Simulation summary

formula, symmetry, case, experimental value, method, result
Cu2Sc, I4/mmm, at a pressure of 5 GPa, -, DFT-PBEsol, a-axis lattice constant 3.207 Å; c-axis lattice parameter 8.169 Å; density 6.801 g/cc; ⟨d_NN⟩ 2.607 Å; minimum first-shell distance around Sc 2.658 Å; maximum distance from Sc to its first-shell neighbors 2.679 Å
Sn3S4Se2, C2/m, "C2/m-type order, 44% pairs of dissimilar atoms", -, PBE+D3(BJ), configurational energy relative to the ordered C2/m structure containing 39% unlike pairs -3.450 meV/atom
trigonal Se, -, -, smallest direct gap = 1.95 eV (at an unstated temperature), rev-vdW-DF2, theoretical minimum direct band gap 0.601 eV
AlBNP, P-6m2, -2.4% biaxial (0001) strain at constant perpendicular cell length, -, PBE+D3(BJ), ⟨d_NN⟩ 1.781 Å; minimum first-shell distance around P 1.781 Å; maximum distance from P to its first-shell neighbors 1.781 Å
Al2B3N4Sb, Cm, at a pressure of 4.5 GPa, -, DFT (LDA), density of states N(E) averaged over approximately E_F ± 0.2 eV 0.099 states/eV per atom
Hf2Sn2TeS3Se4, -, "sheet, -1% biaxial strain in its plane", -, DFT-PBE, "E_strain 1.388 meV/atom; average in-plane stress σ_2D (+ tensile, − compressive) -0.504 N/m"
AgPtMo2, Pmm2, +2% axial strain in the [001] direction, -, DFT (LDA), mean atomic volume 15.1 Å³/atom
PdCuNi2Co2, P3m1, -1% axial strain in the [0001] direction, -, DFT-PBE, magnetic moment per atom 0.83 μB per atom
SnSTe, P3m1, -, -, r2SCAN+rVV10, density of states N(E) averaged over approximately E_F ± 0.4 eV 0.400 states/eV per atom
RuTi2, Fm-3m, on the lattice of CoTi2, -, DFT-PBEsol, density of states N(E) averaged over approximately E_F ± 0.2 eV 1.404 states/eV per atom
AsI3, -, two-dimensional crystal, -, DFT (r2SCAN), electron affinity (EA) 4.00 eV
monoclinic ZrO2, P21/c, -, "formation enthalpy = -3.7915 eV/atom (baddeleyite, 298.15 K)", DFT-PBEsol, formation energy per atom -3.52 eV per atom